First-principles data

Ca2CdPSb (space group Cmc21), -1% uniaxial strain along [100]
functional: PET-OMat-S+D3(BJ) (machine-learned potential)
volume: 25.8 Å3/atom

Pt₂La₃O₇ (space group I4/mmm, tetragonal), on the lattice of La3Ni2O7
functional: r2SCAN+rVV10
near-Fermi-level density of states (DOS, window half-width ≈ 0.4 eV): 0.131 states/eV per atom

Sc₅GeSeS₄ (space group C2/m, monoclinic), +3.6% biaxial strain in the (010) plane
functional: DFT (PBEsol)
volume: 20.7 Å3/atom

W₄Te₇S (space group Pm, monoclinic), +0.75% biaxial strain in the (001) plane
functional: HSEsol
theoretical Eg: 0.00 eV

MnBa₂S₃ (space group Pnma, orthorhombic), on the lattice of Ba2ZnS3
functional: HISS
magnetization M: 0.83 μB/atom

BiGaNi₂Hf₂ (space group P4̄m2, tetragonal)
functional: PET-OMat-S+D3(BJ) (machine-learned potential)
volume: 18.0 Å3/atom

Rh₂B₃ (space group P6₃/mmc, hexagonal)
functional: MACE-MPA-0 (machine-learned potential)
remark: doubtful: it relaxed to a cell whose proportions differ from the given one's by over 8%
volume: 9.7 Å3/atom

SnZn₂Pt₃ (space group P3̄m1, trigonal)
functional: DFT (PBEsol)
mass per unit volume: 15.00 g/cm³
mean nearest-neighbour distance: 2.635 angstrom
lattice constant a: 4.380 angstrom
unit-cell parameter c: 5.561 angstrom
mean distance between the Pt site and its first-shell neighbors: 2.873 angstrom

Al₂Co₂Si (space group P3̄m1, trigonal)
functional: PBEsol+DMFT
maximum PM-phase persistent d-shell moment: 0.119 Bohr magnetons
largest unscreened (instantaneous) d-shell local moment: 1.313 Bohr magnetons
quasiparticle mass enhancement: 1.266

MoV₄Ti (space group Cmmm, orthorhombic)
functional: DFT (PBEsol)
volume: 13.8 Å3/atom

CsCl-type AlNi
functional: EAM (force field)
volume: 13.3 Å3/atom
experiment: volume = 11.96 Å³/atom (diffraction)

Ba2DyBiO6 (space group Fm-3m), at 6 GPa
functional: DFT (PBEsol)
volume: 15.2 Å3/atom
experiment: Ba2DyBiO6 (Fm-3m) at ambient pressure: volume = 15.81 Å³/atom (diffraction)